Q: What does r²SCAN+U give for Mn2TaO6 (Cmmm)?
A: The magnetization M is 0.8 Bohr magnetons per atom.

Q: What does r²SCAN give for BaLu2O5Zn (Immm)?
A: The cell volume per atom is 13 Å^3/atom.

Measurements on La2ZnTiO6 (P21/c) find a band gap of 3.9 eV (powder, diffuse reflectance).
Task: estimate the GGA-PBE result for lanthanum zinc titanate (P2_1/c).
Answer: theoretical direct band gap 3.02 eV

Task: estimate the r²SCAN+rVV10 result for Cs3HO8Se2 phase III.
Answer: theoretical bandgap 4.8 eV

Q: What does r²SCAN+D4 give for BiAsTeSe2 (P21/c)?
A: The cell volume per atom is 30 Å^3/atom.

Q: What does r²SCAN give for MnRu (Pm-3m)?
A: The highest magnetic moment on any atom is 3.41 μB, the volume magnetization μ_0M is 1.37 T, the absolute DOS spin polarization at E_F is 62 % and the magnetic energy difference ΔE = E_other − E_FM (lowest-energy other order) is 28 meV per magnetic atom.

Q: What does r²SCAN give for Sb4Zr5 (P6_3/mcm)?
A: The cell volume per atom is 22 Å^3/atom.

Q: What does r²SCAN+rVV10 give for AsH6LiO6 (R3)?
A: The theoretical bandgap is 5.1 eV.

Task: estimate the r²SCAN+U result for K2CoI4 (P21).
Answer: density 3.64 g/cc and energy above the lowest-energy combination of other phases -23 meV/atom

Task: estimate the r²SCAN result for Cl2F8Li2Mn3 (Cm).
Answer: enthalpy of formation -2.6 eV atom⁻¹

Q: What does r²SCAN0 give for anhydrite II (calcium sulfate)?
A: The theoretical bandgap is 9.4 eV.

Task: estimate the a fit to the RPA's screening (on r²SCAN's bands) result for AlGaPoTe4 (I-4).
Answer: inverse screening length 1.15 Å⁻¹

Q: What does r²SCAN give for Al4Ni15Sn (P4/mmm) (remark: the magnetic order is undecided)?
A: The highest magnetic moment on any atom is 0.40 μB, the volume magnetization μ_0M is 0.20 T, the absolute DOS spin polarization at E_F is 62 % and the magnetic energy difference ΔE = E_other − E_FM (lowest-energy other order) is 0.0 meV per magnetic atom.

Task: estimate the r²SCAN result for Cu2MgO4 (Fd-3m).
Answer: density 5.01 g/cc, energy above the lowest-energy combination of other phases 24 meV/atom and E_coh 4.25 eV atom⁻¹

Q: What does r²SCANh give for FeF4 (P21/c)?
A: The magnetization M is 0.0 Bohr magnetons per atom.

Task: estimate the r²SCAN+U result for CoMn3O4 (I-42m).
Answer: magnetization M 0.2 Bohr magnetons per atom